Calculated properties

HSE06 run on orthorhombic BaPbTiSnO6 in No. 47 finished: volume = 13.0 Å³/atom
SevenNet-l3i5 (machine-learned potential) run on orthorhombic Hf2TaMoSi2 in No. 26 finished: volume = 17.1 Å³/atom
r²SCAN run on tetragonal Sc2InAlN4 in No. 99 finished: volume = 11.1 Å³/atom
HSE06 run on tetragonal Mo4CP in No. 97 finished: volume = 12.7 Å³/atom
r²SCAN run on orthorhombic In3Ga3As2Sb4 in No. 21 finished: volume = 23.9 Å³/atom
HSE06 run on triclinic In2SiS5 in No. 1 finished: volume = 28.2 Å³/atom
HSE06 run on rhombohedral Ni6ZnCdO14 in No. 146 finished: volume = 10.8 Å³/atom
rVV10 run on RhTeBr in P3m1 finished: volume = 25.8 Å³/atom
MACE-MPA-0 (machine-learned potential) run on cubic Fe in No. 225 finished: volume = 10.3 Å³/atom; vs experiment: Fe (Im-3m): volume = 11.70 Å³/atom (8 K, diffraction)
PET-OMat-S (machine-learned potential) run on orthorhombic MgNiO3 in No. 62 finished: volume = 9.6 Å³/atom
PBEsol run on orthorhombic HfTaV2Ge2 in No. 63 finished: volume = 15.6 Å³/atom
PBEsol run on monoclinic Co2PdNi3 in No. 12 finished: volume = 11.2 Å³/atom